Simulation summary

Crystal; Space group; Case; experiment; Method; Remark; Result
AsGa4Sb3; R3m, No. 160; +1.5% biaxial strain in the (0001) plane; -; PBE+D3(BJ); -; volume 28.2 Å³ per atom
O8Si3Sn; P2/m, No. 10; -0.8% biaxial strain in the (001) plane; -; DFT-PBE; -; hole mass (harmonic mean over directions) 1.418 m_e
Au3CuSn4; P2/m, No. 10; -3% uniaxial strain along [001]; -; DFT-PBEsol; -; volume 21.3 Å³ per atom
AsIn4P3; Cm, No. 8; +1.5% biaxial strain in the (001) plane, other dimensions held; -; DFT (r2SCAN); -; "mean distance to the nearest neighbour 2.590 Å; shortest distance from In to its first shell of neighbours 2.576 Å; longest distance from In to its first shell of neighbours 2.659 Å"
2H-molybdenum(IV) telluride; -; -1% uniaxial strain along [11-20]; "unstrained MoTe2 (P63/mmc): density = 7.7 g/cm³; unstrained MoTe2 (hexagonal, P63/mmc): a = 3.52, c = 13.97 Å"; r2SCAN+rVV10; -; "lattice constant c 14.23 Å; density 7.584 g/cm³; mean distance to the nearest neighbour 2.719 Å; shortest distance from Mo to its first shell of neighbours 2.719 Å; longest distance from Mo to its first shell of neighbours 2.726 Å; mean transverse strain 0.199 %"
Ag2F7MgV; Imma, No. 74; -; -; PBE+U; -; magnetic moment 0.00 μB per atom
FeMnNi9Pt; Amm2, No. 38; +3% uniaxial strain along [100]; -; PET-OMat-S (machine-learned potential); -; "energy relative to the unstrained cell 4.512 meV/atom; uniaxial stress, positive in tension 4.322 GPa"
MoS4Ti; P-6m2, No. 187; -; -; optB88-vdW; doubtful: it includes the strain energy of another functional's geometry; formation energy -1.19 eV per atom
Al2GaIn3N6; Cm, No. 8; -3% uniaxial strain along [100]; -; HSE06@PBE; -; computed band gap 1.74 eV
Ba2LiNaSb2; P-62m, No. 189; -; -; DFT-PBEsol; -; computed band gap 0.70 eV
HfO8Sn2Zr; I-4, No. 82; -; -; HSE06@PBE; -; computed smallest direct gap 4.611 eV
AlGaP2; R3m, No. 160; at 1.5 GPa; -; DFT-PBEsol; -; lowest optical phonon at the zone centre (negative if imaginary) 86.12 cm⁻¹
ZnGaPS; R3m; -0.5% biaxial strain in the (0001) plane; -; DFT-PBEsol; -; "lowest optical phonon at the zone centre (negative if imaginary) 69.14 cm⁻¹; mean electronic relative permittivity 8.142; long-wavelength refractive index (mean over directions) 2.853"
Ag2Ni3PdSn2; Pm, No. 6; +0.75% biaxial strain in the (010) plane; -; DFT-PBE; -; "density of states within about 0.2 eV of the Fermi level 0.593 states/eV per atom; energy relative to the unstrained cell 0.639 meV/atom; mean in-plane stress, positive in tension 1.058 GPa"
δ-tungsten mononitride; -; -; volume = 10.23 Å³/atom (diffraction); DFT (r2SCAN); -; volume 10.2 Å³ per atom
AgCu; P4/mmm, No. 123; +3% uniaxial strain along [001]; -; DFT (r2SCAN); -; volume 14.5 Å³ per atom
antimony(III) iodide; P-31m, No. 162; -; SbI3 (R-3): band gap = 2.3 eV; DFT (r2SCAN); -; computed band gap 1.96 eV
CoRu; P63/mmc, No. 194; -; -; BLYP; -; "elastic constant C13 130.4 GPa; elastic constant C33 390.0 GPa; elastic constant C44 95.74 GPa; largest spin moment on one atom 1.327 μB; Poisson's ratio (Hill average) 0.294; longitudinal speed of sound in a polycrystal 5.976 km/s"
Hg4S5Zn; I-4m2, No. 119; -; -; PET-MAD-S 1.6 (machine-learned potential); -; bulk modulus 58 GPa
CsCl-type LaHg; Pm-3m; -; -; DFT-PBEsol; -; "density of states within about 0.2 eV of the Fermi level 1.378 states/eV per atom; mean Fermi velocity 3.430 10⁵ m/s"
zinc-blende aluminium antimonide; -; -; band gap = 1.6 eV (300 K); DFT (r2SCAN); -; computed band gap 1.52 eV
α-quartz silicon(IV) oxide; P3221, No. 154; +2.25% uniaxial strain along [0001]; unstrained SiO2 (P3221): volume = 12.54 Å³/atom (diffraction); BKS (force field); -; volume 12.9 Å³ per atom
CoFe2Mn; R-3m, No. 166; -; -; DFT-PBE; doubtful; "density of states within about 0.2 eV of the Fermi level 1.282 states/eV per atom; mean Fermi velocity 3.006 10⁵ m/s; spin polarisation near the Fermi level -9.28 %; largest spin moment on one atom 1.468 μB"
Mo2S3Se; Cm, No. 8; -; Mo2S3Se (alloy, P63/mmc): optical gap = 1.79 eV (1 layer, photoluminescence); DFT (LDA); -; computed band gap 0.66 eV
SrHfSb2Te2; P4mm; -2.25% biaxial strain in the (100) plane; -; DFT-PBEsol; -; lowest optical phonon at the zone centre (negative if imaginary) 49.70 cm⁻¹
cubic perovskite barium zirconium oxide; -; +2.4% biaxial strain in the (110) plane; unstrained BaZrO3 (cubic perovskite, Pm-3m): smallest direct gap = 4.89 eV (UV-visible transmittance); HSE06@PBE; -; computed smallest direct gap 4.947 eV
Cu3InO2; Pmma, No. 51; at 8 GPa; -; DFT (r2SCAN); -; density of states within about 0.4 eV of the Fermi level 0.137 states/eV per atom
MgO3Zn2; Cm, No. 8; +2.4% biaxial strain in the (100) plane; -; DFT-PBEsol; -; "lattice constant a 11.51 Å; lattice constant b 3.339 Å; lattice constant c 7.836 Å; density 4.648 g/cm³; mean distance to the nearest neighbour 1.984 Å; shortest distance from Zn to its first shell of neighbours 1.979 Å"
AlCu; Fd-3m, No. 227; -; -; DFT-PBEsol; doubtful: it includes the strain energy of another functional's geometry; energy relative to the R-3m order 48.23 meV/atom
titanium orthosilicate; Cmmm, No. 65; +1.5% biaxial strain in the (010) plane; -; PBE0; -; computed smallest direct gap 3.420 eV
rock-salt AgCl; Fm-3m; +4.5% shear strain between [001] and [110]; "unstrained AgCl (Fm-3m): electronic permittivity = 3.97; unstrained AgCl (chlorargyrite, Fm-3m): refractive index = 2.07 (at 589 nm, cubic)"; DFT-PBE; -; "mean electronic relative permittivity 5.285; long-wavelength refractive index (mean over directions) 2.299"
Fe3N4; Fd-3m, No. 227; -; -; DFT-PBEsol; doubtful; formation energy 0.09 eV per atom